Calculations on Hg3Tl2S4 (C2/c, monoclinic) with r2SCAN0 yield a formation enthalpy of -0.36 eV/atom.

Calculations on Ga3Sc5 (P63/mcm, hexagonal) with SCAN yield a formation enthalpy of -0.59 eV/atom. As measured, it has a formation enthalpy of -475.2 kJ/mol (powder, 298 K, direct synthesis calorimetry).

With PBE+D3, we obtain for B19 PtMo a formation enthalpy of -0.35 eV/atom.

With r2SCAN+D4, we obtain for rhombohedral gallium(III) fluoride a formation enthalpy of -2.92 eV/atom. Measurements on it find a formation enthalpy of -278 kcal/mol (single crystal, 298 K).

Calculations on AlB2-type TaB2 (P6/mmm) with BLYP yield a formation enthalpy of -0.49 eV/atom. In experiments on it, the formation enthalpy is -51.7 kcal/mol, or -0.747 eV/atom (298 K).

Calculations on fluorite-type CoSi2 (Fm-3m) with rev-vdW-DF2 yield a formation enthalpy of -0.46 eV/atom. Measurements on it find a formation enthalpy of -24.6 kcal/mol (298 K).

Calculations on B2 RhGd with vdW-DF3-opt2 yield a formation enthalpy of -0.79 eV/atom. As measured, it has a formation enthalpy of -140 kJ/mol (give or take 0.022, by direct synthesis calorimetry).

With r2SCAN0, we obtain for chalcopyrite copper indium ditelluride a formation enthalpy of -0.51 eV/atom. In experiments on it, the formation enthalpy is -107.1 kJ/mol.